Simulation summary

K2IrBr6 (Fm-3m); DFT (PBEsol) (remark: without LO-TO splitting); ω$_{max}$(Γ) 234 cm-1; vs experimental value: highest zone-centre phonon 233 cm⁻¹ (295 K, infrared spectroscopy)
Mg$_{4}$Au$_{2}$In (R$\bar{3}$m); DFT (PBEsol) (remark: without LO-TO splitting); ω$_{max}$(Γ) 271 cm-1
FeSeO$_{4}$ (iron(II) selenate) (Pmn2$_{1}$); DFT (PBEsol) (remark: not the ground state; without LO-TO splitting); ω$_{max}$(Γ) 735 cm-1
YInSe$_{3}$ (P2$_{1}$/m); SevenNet-0 (machine-learned potential) (remark: without LO-TO splitting); ω$_{max}$(Γ) 230 cm-1
RuRh8 (I4/mmm); DFT (PBEsol) (remark: without LO-TO splitting); ω$_{max}$(Γ) 241 cm-1
TiNbGe (I4/mmm); PET-OMAD-S (machine-learned potential) (remark: without LO-TO splitting); ω$_{max}$(Γ) 289 cm-1
Co$_{2}$CuAl$_{3}$ (P4/mmm); r2SCAN meta-GGA (remark: without LO-TO splitting); ω$_{max}$(Γ) 395 cm-1
BaZnSe$_{2}$ (P4$_{2}$/m); DFT (PBEsol) (remark: without LO-TO splitting); ω$_{max}$(Γ) 243 cm-1
CoPt3Cu3 (R3m); MACE-MPA-0 (machine-learned potential) (remark: without LO-TO splitting); ω$_{max}$(Γ) 233 cm-1
LaScPd$_{2}$ (P4/mmm); DFT (PBEsol) (remark: without LO-TO splitting); ω$_{max}$(Γ) 218 cm-1
Ni2AuCu (P4mm); EAM (force field) (remark: without LO-TO splitting); ω$_{max}$(Γ) 256 cm-1
MgZrZn$_{2}$ (P4/mmm); MACE-MPA-0 (machine-learned potential) (remark: without LO-TO splitting); ω$_{max}$(Γ) 219 cm-1
InNiF$_{6}$ (R$\bar{3}$); DFT (PBEsol) (remark: doubtful; without LO-TO splitting); ω$_{max}$(Γ) 572 cm-1
Pb7Se6Te (C2/m); PET-OMAD-S (machine-learned potential) (remark: without LO-TO splitting); ω$_{max}$(Γ) 126 cm-1
Hf2WTiO8 (Immm); DFT (PBEsol) (remark: without LO-TO splitting); ω$_{max}$(Γ) 771 cm-1
Al$_{3}$As$_{2}$Sb (Pmn2$_{1}$); PET-OMAD-S+D3(BJ) (machine-learned potential) (remark: without LO-TO splitting); ω$_{max}$(Γ) 372 cm-1